Computed values

K₄BePAs in R3m, (112̄0) facet, 8.5 Å slab by GGA-PBE → calculated minimum direct band gap 0.215 eV
scheelite LaNbO₄, (001) facet, 5.7 Å slab by WC → calculated minimum direct band gap 4.006 eV [measured: LaNbO4 (C2/c): optical gap = 4.35 eV (from a fit that allows for excitons, at an unstated temperature, by diffuse reflectance, on a powder)]